Simulation summary

crystal & symmetry & system & functional & result & expt. \\
\hline
HfZrSi$_{2}$O$_{8}$ & No. 119 & substitutional Sb on the Si site (SbSi) (site 2 of 2), 1 of 6 replaced & PBEsol & a-axis length 6.608 Å; c lattice constant 6.099 Å; avg. dopant–NN distance (4 neighbors) 1.942 Å; change in average atomic volume 2.650 % & - \\
Sc2S3 & Fddd & Mg substituting for Sc (site 2 of 2), 1 in 16 & PBEsol & a-axis length 7.308 Å; b 10.29 Å; c lattice constant 21.81 Å; avg. dopant–NN distance (6 neighbors) 2.581 Å; change in average atomic volume -0.275 % & - \\
rutile GeO$_{2}$ & - & - & PBE & a-axis length 4.488 Å; c lattice constant 2.911 Å & a = 4.39, c = 2.86 Å (rutile) \\
LiScS$_{2}$ & No. 166 & - & PBE & a-axis length 3.692 Å; c lattice constant 18.26 Å; calculated density 2.682 g/cm³; mean nearest-neighbor separation 2.602 Å; closest atom–atom distance 2.585 Å & a = 3.687 Å (powder diffraction) \\
rock-salt ZrN & No. 225 & substitutional C on the N site (CN), 1 of 16 replaced & r²SCAN & a-axis length 4.594 Å; avg. dopant–NN distance (6 neighbors) 2.280 Å; change in average atomic volume 0.514 % & - \\
GeCr2SiTe6 & R3 & - & rVV10 & a-axis length 6.939 Å; c lattice constant 20.66 Å; calculated density 5.611 g/cm³; mean nearest-neighbor separation 2.597 Å; mean spacing of neighbouring layers 6.887 Å & - \\
LuNi$_{2}$B$_{2}$C & No. 139 & substitutional S on the B site (SB), 1 of 10 replaced & PBEsol & a-axis length 3.447 Å; c lattice constant 10.63 Å; mean distance between the dopant and the closest atom 1.679 Å; change in average atomic volume 2.442 % & - \\
BiSb$_{3}$SeTe$_{5}$ & No. 8 & - & PBE+D3(BJ) & a-axis length 7.381 Å; b 4.262 Å; c lattice constant 19.94 Å & - \\
ordered Sn$_{0.25}$Si$_{0.25}$Ge$_{0.5}$ & No. 160 & substitutional Bi on the Sn site (BiSn), +3% (0001) biaxial strain ({111} of the parent cubic lattice), 1 out of 7 replaced & PBE & a-axis length 4.298 Å; c lattice constant 20.36 Å; avg. dopant–NN distance (4 neighbors) 2.780 Å; change in average atomic volume 0.217 % & - \\
LaAlO3 & Imma & - & PBEsol & a-axis length 5.339 Å; b 7.539 Å; c lattice constant 5.362 Å; calculated density 6.583 g/cm³; mean nearest-neighbor separation 2.010 Å; average distance from La to its 12 nearest neighbors 2.676 Å & LaAlO3 (pseudocubic perovskite, R-3c): density 6.51 g/cm³ (single crystal, 298 K) \\
Ga$_{2}$AlSb$_{3}$ & No. 156 & substitutional Hg on the Al site (HgAl) (site 1 of 2), 1 of 6 replaced & PBE & a-axis length 4.385 Å; c lattice constant 21.81 Å; avg. dopant–NN distance (4 neighbors) 2.803 Å; change in average atomic volume 0.711 % & - \\
La$_{2}$Sb & No. 139 & substitutional Pb on the Sb site (PbSb), 1 of 10 replaced & LDA & a-axis length 4.531 Å; c lattice constant 17.95 Å; avg. dopant–NN distance (9 neighbors) 3.337 Å; change in average atomic volume 0.501 % & - \\
L10 CuNi & - & substitutional Pd on the Ni site (PdNi), 1 of 16 replaced & PBEsol & a-axis length 2.479 Å; c lattice constant 3.558 Å; avg. dopant–NN distance (12 neighbors) 2.540 Å; change in average atomic volume 1.440 % & - \\
ordered CdS$_{0.2}$Se$_{0.8}$ & No. 44 & substitutional Br on the Se site (BrSe) (site 1 of 2), dopant: Br, 12.5% & r²SCAN & a-axis length 4.339 Å; b 21.76 Å; c lattice constant 6.138 Å; avg. dopant–NN distance (4 neighbors) 2.905 Å; change in average atomic volume 3.085 % & - \\
InN & - & substitutional Cd on the In site (CdIn), dopant: Cd, 12.5% & r²SCAN & a-axis length 3.554 Å; c lattice constant 5.754 Å; avg. dopant–NN distance (4 neighbors) 2.236 Å; change in average atomic volume 0.671 % & - \\
TaSiC$_{2}$ & No. 186 & substitutional Ga on the Si site (GaSi), 1 of 8 replaced & PBE & a-axis length 3.240 Å; c lattice constant 11.07 Å; avg. dopant–NN distance (4 neighbors) 2.067 Å; change in average atomic volume 1.160 % & - \\